Simulation summary

Li4(SO4)S [Ima2] / HSE / calculated least direct gap 5.43 eV
KCdAs [P-6m2] / HSE / calculated least direct gap 0.53 eV
CeThN3 [C2/m] / r²SCAN / calculated least direct gap 0.68 eV
Tl3Cu3Nb2S8 [C2] / r2SCAN+rVV10 / calculated least direct gap 2.07 eV
(ICl3O)(Cl2) [Cm] / HSE06+D3 / calculated least direct gap 3.26 eV / density 2.62 g/cm³
CsRbTeF6 [P3] / r2SCAN0 / calculated least direct gap 7.60 eV / calculated band gap with spin-orbit coupling 7.26 eV / density 4.57 g/cm³ / energy above competing phases 14 meV/atom
α-PdCl2 / HSE / calculated least direct gap 2.84 eV
La2Te3 [R-3c] / HSE / calculated least direct gap 1.54 eV [measured: La2Te3 (I-43d): band gap 1.4 eV]
LiMnO3 [C2/m] / HSE / calculated least direct gap 2.62 eV / density 3.63 g/cm³
Re3PS3 [R-3] / r²SCAN / calculated least direct gap 1.20 eV
Na2Ga2O3 [C2/m] / HSE / calculated least direct gap 3.74 eV
Mg2HgF6 [Pbcn] / HSE / calculated least direct gap 4.71 eV
LaI2Br [P-1] / HSE / calculated least direct gap 3.52 eV
MgFe2Se4 [I-4] / r2SCAN+rVV10 / calculated least direct gap 1.27 eV
BaPbMn2O6 [P63mc] / r²SCAN / calculated least direct gap 1.95 eV
hexagonal antiperovskite Ba3SbN / HSE / calculated least direct gap 1.43 eV
K2SnBr6 [Pc] / HSE / calculated least direct gap 3.13 eV
BaTa2O6 [P-31m] / HSE / calculated least direct gap 6.13 eV [measured: BaTa2O6 (tetragonal, P4/mbm): band gap 3.8 eV]
FeGe4P4 [P1] / HSE / calculated least direct gap 1.87 eV
FeVMoO7 [P-1] / GGA-PBE / calculated least direct gap 1.08 eV
Li4MgTe3 [P-43m] / HSE / calculated least direct gap 0.98 eV
BaTeS2 [P-421m] / GGA-PBE / calculated least direct gap 1.25 eV
SrGe(BO3)2 [R-3] / GGA-PBE / calculated least direct gap 4.54 eV
LiCu2PS4 [Pmn21] / r2SCANh / calculated least direct gap 2.69 eV / density 3.40 g/cm³ / energy above competing phases -7 meV/atom
KLaS2 [R-3m] / HSE / calculated least direct gap 3.79 eV
fergusonite-type NdTaO4 / r²SCAN (remark: 4f levels left out) / calculated least direct gap 4.75 eV
Sr2GeSe4 [Ama2] / GGA-PBE / calculated least direct gap 1.75 eV [measured: band gap 2.0 eV (optical)]
H2Si2CO3 [C2] / HSE / calculated least direct gap 7.31 eV / density 2.10 g/cm³ / energy above competing phases 30 meV/atom
Tl4MoO5 [R3c] / r²SCAN / calculated least direct gap 2.82 eV
RbTmS2 [R-3m] / HSE (remark: 4f levels left out) / calculated least direct gap 3.99 eV
Na3LaS3 [Pm-3m] / HSE / calculated least direct gap 2.79 eV
Ca3Ho4O9 [C2/m] / HSE (remark: 4f levels left out) / calculated least direct gap 5.00 eV